Cr3Si-type Nb3Pt was studied in r2SCAN, where its unit-cell parameter a equals 5.169 Å. Measurements on Nb3Pt (Pm-3n) find a = 5.154 Å (W3O type (cP8), polycrystal, X-ray diffraction).

Pb_In (next to 3 In and 11 Li) in intermetallic Li5In4 in No. 164 (sublattice concentration 1/16) was studied in PBEsol, where its unit-cell parameter a equals 4.737 Å, its unit-cell edge length c equals 8.770 Å, its average of the 14 shortest interatomic distances from the doping site equals 3.152 Å and its relative change in volume per atom equals 1.017 %.

the copper indium aluminum oxide Cu2InAlO4 in No. 164 was studied in PBE, where its unit-cell parameter a equals 3.111 Å, its unit-cell edge length c equals 11.67 Å, its density equals 5.654 g/cm^3, its average nearest-neighbour interatomic distance equals 1.920 Å and its shortest nearest-neighbor distance equals 1.863 Å.

Within PBEsol, Bi_Sn (site 4 of 4) in GeSeSn4Te4 in No. 8 (sublattice concentration 1/12) is found to have a unit-cell parameter a of 7.501 Å, a lattice parameter b of 4.279 Å, a unit-cell edge length c of 18.29 Å, an average of the 6 shortest interatomic distances from the doping site of 3.155 Å and a relative change in volume per atom of 0.079 %.

N substituting for O in O'3-NaNiO2 in C2/m (5.56% N) was studied in PBEsol, where its unit-cell parameter a equals 5.292 Å, its lattice parameter b equals 2.843 Å, its unit-cell edge length c equals 5.516 Å, its average of the 2 shortest interatomic distances from the doping site equals 1.847 Å and its relative change in volume per atom equals -0.399 %.

Within PBEsol, intermetallic GaAl5 in No. 12 is found to have a unit-cell parameter a of 12.41 Å, a lattice parameter b of 2.911 Å, a unit-cell edge length c of 5.612 Å, a density of 3.445 g/cm^3, an average nearest-neighbour interatomic distance of 2.796 Å and an interaxial angle β in the conventional cell of 103.3 deg.

intermetallic MnRu3 in No. 194 was studied in PBEsol, where its unit-cell parameter a equals 5.294 Å and its unit-cell edge length c equals 4.163 Å.

N substituting for O (6-fold site) in SrCu2O3 in Pmmn (8.33% N) was studied in PBE, where its unit-cell parameter a equals 4.048 Å, its lattice parameter b equals 11.24 Å, its unit-cell edge length c equals 3.729 Å, its average of the 2 shortest interatomic distances from the doping site equals 1.841 Å and its relative change in volume per atom equals 2.635 %.

intermetallic NbNi3 in No. 59 was studied in r2SCAN, where its unit-cell parameter a equals 4.217 Å, its lattice parameter b equals 5.063 Å, its unit-cell edge length c equals 4.511 Å, its density equals 9.276 g/cm^3, its average nearest-neighbour interatomic distance equals 2.503 Å and its shortest nearest-neighbor distance equals 2.492 Å. Experiment gives it a = 4.25, b = 5.11, c = 4.54 Å (diffraction, on the paper's own axes).

Pb substituting for Al (site 2 of 4) in InAl2N3 in P3m1 (25% Pb) was studied in r2SCAN, where its unit-cell parameter a equals 3.319 Å, its unit-cell edge length c equals 17.06 Å, its average of the 4 shortest interatomic distances from the doping site equals 2.362 Å and its relative change in volume per atom equals 12.51 %.

Within LDA, the tantalum silicide Ta2Si in No. 72 (with -1% equibiaxial strain applied parallel to (100)) is found to have a unit-cell parameter a of 6.032 Å, a lattice parameter b of 6.153 Å and a unit-cell edge length c of 4.959 Å.

Ge3Si in R3m was studied in r2SCAN, where its unit-cell parameter a equals 3.965 Å and its unit-cell edge length c equals 19.42 Å.

Within PBE+D3(BJ), ordered Sn0.5Si0.5S2 in No. 115 is found to have a unit-cell parameter a of 3.531 Å and a unit-cell edge length c of 10.97 Å.

Within rVV10, GePtS2Se2 in No. 10 is found to have a unit-cell parameter a of 5.560 Å, a lattice parameter b of 3.669 Å, a unit-cell edge length c of 6.301 Å, a density of 6.326 g/cm^3, an average nearest-neighbour interatomic distance of 2.482 Å and an interaxial angle β in the conventional cell of 90.32 deg.

Within PBEsol, the niobium nitride NbN in No. 189 is found to have a unit-cell parameter a of 5.182 Å, a unit-cell edge length c of 2.884 Å, a density of 7.942 g/cm^3, an average nearest-neighbour interatomic distance of 2.070 Å and a mean separation ⟨d⟩ between niobium and its 3 closest neighbors of 2.111 Å. Experimentally, NbN (phase not stated) has a density of 8.4 g/cm³ (298 K).

the zirconium molybdenum nitride ZrMoN2 in No. 187 was studied in PBEsol, where its unit-cell parameter a equals 3.623 Å and its unit-cell edge length c equals 4.419 Å.

Within PBE, Ni6InAs in P4/mmm is found to have a unit-cell parameter a of 3.671 Å and a unit-cell edge length c of 7.306 Å.

Within r2SCAN, In substituting for Ge in antifluorite Mg2Ge in Fm-3m (1 in 16) is found to have a unit-cell parameter a of 6.382 Å, an average of the 8 shortest interatomic distances from the doping site of 2.809 Å and a relative change in volume per atom of 1.335 %.

AsIn3PSb in No. 44 was studied in PBE, where its unit-cell parameter a equals 4.431 Å, its lattice parameter b equals 4.431 Å, its unit-cell edge length c equals 18.75 Å, its density equals 5.160 g/cm^3, its average nearest-neighbour interatomic distance equals 2.682 Å and its shortest nearest-neighbor distance equals 2.630 Å.

ordered Sn0.5Ge0.5O2 in No. 109 was studied in PBEsol, where its unit-cell parameter a equals 6.527 Å, its unit-cell edge length c equals 6.106 Å, its density equals 6.519 g/cm^3, its average nearest-neighbour interatomic distance equals 1.914 Å and its mean separation ⟨d⟩ between germanium and its 6 closest neighbors equals 1.930 Å.

the platinum telluride PtTe2 in No. 164 was studied in PBEsol, where its unit-cell parameter a equals 4.038 Å, its unit-cell edge length c equals 5.119 Å, its density equals 10.35 g/cm^3, its average nearest-neighbour interatomic distance equals 2.691 Å and its shortest nearest-neighbor distance equals 2.691 Å. Experiment gives it a = 4.01, c = 5.201 Å (CdI2 type) and a density of 9.8 g/cm³ (CdI2 type, single crystal, slightly Pt-deficient, trace S, hydrostatic weighing).

AlCInTe in No. 160 was studied in PBEsol, where its unit-cell parameter a equals 3.863 Å and its unit-cell edge length c equals 20.52 Å.

Cu2FeSnSe4 in I-42m was studied in r2SCAN, where its unit-cell parameter a equals 5.726 Å and its unit-cell edge length c equals 11.21 Å. Experiment gives it a = 5.664, c = 11.33 Å (stannite, 300 K).

Within PBEsol, Cd3HgSTe3 in No. 6 is found to have a unit-cell parameter a of 7.342 Å, a lattice parameter b of 4.469 Å and a unit-cell edge length c of 7.761 Å.